Calculated properties

With r2SCAN, we obtain for lithium bismuth titanium oxide (LiBiTi2O6) (Pmm2, no. 25) (remark: doubtful) a mh* (harmonic average over directions) of 1.357 m_0.
With r²SCAN+rVV10, we obtain for NaFe2IO6 (R3, no. 146) a mh* (harmonic average over directions) of 1.440 m_0 and a largest local spin magnetic moment μ_spin of 3.890 Bohr magnetons.
Calculations on CsPN2 (Fd-3m, no. 227) with TASK (remark: doubtful) yield a mh* (harmonic average over directions) of 0.688 m_0.
With r2SCAN, we obtain for Sr2TeCl2 (P-3m1, no. 164) (remark: doubtful) a mh* (harmonic average over directions) of 0.839 m_0.
Calculations on CoPS (Pmn21) with r2SCAN yield a mh* (harmonic average over directions) of 0.379 m_0.
Calculations on Na4Ag2BrCl5 (Cmmm, no. 65) with PBEsol yield a mh* (harmonic average over directions) of 0.599 m_0, a Hill shear modulus of 13.40 GPa, an isotropic Young's modulus in the Voigt–Reuss–Hill (VRH) scheme of 35.52 GPa, a highest phonon frequency at q = 0 for the cell used in the calculation of 192.9 1/cm, an enthalpy of mixing ΔH_mix from the I4/mmm end members Na2AgCl3 and Na2AgBr3 of -6.698 meV atom⁻¹ and a polycrystalline Poisson's ratio ν (Hill average) of 0.326.
Calculations on AgBSe2 (I-42d) with PBEsol (remark: doubtful) yield a mh* (harmonic average over directions) of 0.327 m_0.
With HLE16, we obtain for MgZn3Ge2O8 (R-3m) a mh* (harmonic average over directions) of 1.518 m_0.
With PBEsol, we obtain for Al2CO (aluminum monoxycarbide) (P-4m2, no. 115) a mh* (harmonic average over directions) of 0.690 m_0, a Hill shear modulus of 92.19 GPa, an isotropic Young's modulus in the Voigt–Reuss–Hill (VRH) scheme of 230.9 GPa, a C11 of 325.7 GPa and a C12 of 80.67 GPa.
Calculations on ZrSn2S2Se4 (P3m1, no. 156) with TASK yield a mh* (harmonic average over directions) of 0.341 m_0.
With rVV10, we obtain for SrCaBi4O8 (Cm) (remark: doubtful) a mh* (harmonic average over directions) of 2.264 m_0.
With PBEsol, we obtain for lead mercury sulfide (PbHgS2) (P3m1, no. 156) a mh* (harmonic average over directions) of 0.759 m_0.
With EV93, we obtain for YAgTe2 (C2/m) a mh* (harmonic average over directions) of 0.258 m_0.
Calculations on CaAlPO (P63mc, no. 186) with PBEsol yield a mh* (harmonic average over directions) of 0.408 m_0, a Hill shear modulus of 47.32 GPa, an isotropic Young's modulus in the Voigt–Reuss–Hill (VRH) scheme of 118.8 GPa, a C11 of 154.8 GPa and a C12 of 53.32 GPa.
With LDA, we obtain for Sb4SSe3Te2 (R3m, no. 160) a mh* (harmonic average over directions) of 0.912 m_0.
With PBEsol, we obtain for Na2BiSbSe4 (P2/m, no. 10) (remark: doubtful) a mh* (harmonic average over directions) of 0.689 m_0.
With LMBJ, we obtain for K2CdSiSe4 (I-42m, no. 121) a mh* (harmonic average over directions) of 1.564 m_0.
Calculations on B4NPAs2 (P-4m2, no. 115) with r2SCAN yield a mh* (harmonic average over directions) of 0.271 m_0.
In experiments on LaPO4 (P21/c), the shear modulus is 58 GPa (polycrystal). In experiments on LaPO4 (monazite, P21/c), the Young's modulus is 133 GPa. Calculations on LaPO4 (lanthanum phosphate) (I41/a, no. 88) with PBEsol yield a mh* (harmonic average over directions) of 2.660 m_0, a Hill shear modulus of 43.82 GPa, an isotropic Young's modulus in the Voigt–Reuss–Hill (VRH) scheme of 119.7 GPa, a C11 of 227.0 GPa, a C12 of 119.8 GPa and a C13 of 110.2 GPa.
Calculations on HfPd2O6 (P-31m) with AM05+U yield a mh* (harmonic average over directions) of 1.442 m_0.
Calculations on CsRb3Ca4As2Sb2 (I4mm, no. 107) with r²SCAN+SOC (remark: doubtful) yield a mh* (harmonic average over directions) of 1.479 m_0.
With PBEsol, we obtain for RbAlO2 (rubidium aluminate) (I-42d, no. 122) a mh* (harmonic average over directions) of 1.801 m_0, a Hill shear modulus of 30.28 GPa, an isotropic Young's modulus in the Voigt–Reuss–Hill (VRH) scheme of 79.79 GPa, a C11 of 153.2 GPa, a C12 of 22.77 GPa and a C13 of 56.38 GPa.
With r2SCAN, we obtain for BeCdSi2P4 (I-4, no. 82) a mh* (harmonic average over directions) of 0.322 m_0 and a highest phonon frequency at q = 0 for the cell used in the calculation of 519.1 1/cm.
With r2SCAN, we obtain for Au2Ga2Se3S (Cm, no. 8) a mh* (harmonic average over directions) of 0.518 m_0, a highest phonon frequency at q = 0 for the cell used in the calculation of 345.4 1/cm and an enthalpy of mixing ΔH_mix from the I-42m end members AuGaSe2 and AuGaS2 of 1.940 meV atom⁻¹.
Calculations on scandium gold oxide (ScAuO2) (R-3m, no. 166) with SCAN+rVV10 yield a mh* (harmonic average over directions) of 0.347 m_0.
Calculations on Cd2Sn2AsP2Sb (C2, no. 5) with HSE06 yield a mh* (harmonic average over directions) of 0.103 m_0 and an enthalpy of mixing ΔH_mix from the C2 end members Cd2Sn2As3Sb and Cd2Sn2P3Sb of 5.544 meV atom⁻¹.
With LDA, we obtain for Ga2Al2P3Sb (Cm) a mh* (harmonic average over directions) of 0.217 m_0.
With optB88-vdW, we obtain for lithium scandium bromide (LiScBr4) (P2/m, no. 10) (remark: doubtful) a mh* (harmonic average over directions) of 1.184 m_0.
With PBEsol, we obtain for TlVF6 (R-3m) a mh* (harmonic average over directions) of 1.190 m_0, a Hill shear modulus of 7.12 GPa, an isotropic Young's modulus in the Voigt–Reuss–Hill (VRH) scheme of 18.88 GPa, a C11 of 31.40 GPa and a C12 of 14.86 GPa.
With r²SCAN+D3(BJ), we obtain for CaMgSbI (R-3m, no. 166) a mh* (harmonic average over directions) of 0.454 m_0.
Calculations on GdInO3 (R-3c) with r2SCAN (remark: doubtful) yield a mh* (harmonic average over directions) of 1.316 m_0.
With r2SCAN, we obtain for MgZn5S2Te4 (Cm, no. 8) (remark: doubtful) a mh* (harmonic average over directions) of 0.299 m_0.